In3P2As (space group P3m1, No. 156) was studied in MACE-MPA-0 (machine-learned potential), where its V/N equals 27.6 Å3/atom.

SrCr3Fe4O12 (space group Im-3, No. 204) was studied in r2SCAN, where its maximum site-projected spin moment equals 3.960 μ_B.

Within LDA, diniobium pentoxide (space group Pmmn, No. 59) is found to have an E_form of -3.04 eV atom⁻¹. Measurements on Nb2O5 (high-temperature form, P2/m) find a formation enthalpy of -454 kcal/mol (298 K).

PdNiSi2 (space group Pmn21, No. 31) (-3% uniaxial strain along [010]) was studied in PBE, where its electronic density of states near the Fermi level (within about 0.2 eV) equals 0.269 states/eV per atom and its uniaxial stress σ (positive in tension) equals -5.766 GPa.

An atomically thin sheet of indium(II) selenide (-2% biaxial strain in its plane) was studied in PET-OMat-S (machine-learned potential), where its strain energy equals 5.848 meV atom⁻¹ and its average in-plane stress σ2D (+ tensile, − compressive) equals -1.344 N/m.

Within LDA, chromium thiobromide (space group Pmmn, No. 59) (-0.8% uniaxial strain along [001]) is found to have a maximum site-projected spin moment of 2.670 μ_B, a strain energy of 0.095 meV atom⁻¹ and a uniaxial stress σ (positive in tension) of -0.190 GPa. When unstrained CrSBr (orthorhombic FeOCl-type, Pmmn) is measured, the ordered moment is 3.09 μB (for Cr, 1.8 K, neutron powder diffraction).

Mn3O4 (space group Fd-3m) (at 8 GPa) was studied in rev-vdW-DF2 (remark: doubtful), where its electronic density of states near the Fermi level (within about 0.4 eV) equals 0.609 states/eV per atom and its electron spin polarization in an energy window around EF equals 62.61 %.

lutetium orthotantalate (space group P21, No. 4) was studied in SevenNet-0+D3(BJ) (machine-learned potential), where its V/N equals 11.5 Å3/atom. As measured, LuTaO4 (P2/c) has a volume of 11.92 Å³/atom (diffraction).

Y2TaNbO8 (space group C2) (-2.25% biaxial strain in the (100) plane) was studied in PBEsol, where its strain energy equals 13.21 meV atom⁻¹ and its avg. in-plane stress (+ = tension) equals -7.784 GPa.

An atomically thin sheet of MgCdCl4 was studied in PBEsol, where its unit cell dimension a equals 3.710 Å, its lattice constant b equals 6.460 Å, its average nearest-neighbor distance ⟨dNN⟩ equals 2.530 Å and its thickness between the outermost atoms equals 2.849 Å.

Within PBE, ZnAl2O4 spinel (space group Fd-3m) is found to have a V/N of 9.8 Å3/atom. Experiment gives ZnAl2O4 (Fd-3m) a volume of 9.44 Å³/atom (diffraction).

Within PBEsol, Cd3HgSe4 (space group P-43m, No. 215) is found to have a bulk modulus of 53 GPa.

Within PBEsol, FeAs4 (space group C2/c, No. 15) (+4.5% biaxial strain in the (100) plane, other dimensions held) is found to have a theoretical band-gap energy of 0.00 eV.

Within PBE, rock-salt hafnium(III) nitride (+2.25% biaxial strain in the (001) plane, other dimensions held) is found to have an average nearest-neighbor distance ⟨dNN⟩ of 2.274 Å, a shortest N–neighbor distance in the first coordination shell of 2.274 Å and a d_max from N to its first coordination shell of 2.325 Å.

NiSb2 (space group Pnnm) (-1.6% biaxial strain in the (010) plane) was studied in r2SCAN, where its d_max from Sb to its first coordination shell equals 2.870 Å and its out-of-plane strain ε⊥ for the (010) orientation equals 0.824 %.

elemental antimony (space group P63/mmc, No. 194) was studied in r2SCAN+SOC, where its electronic density of states near the Fermi level (within about 0.4 eV) equals 0.620 states/eV per atom.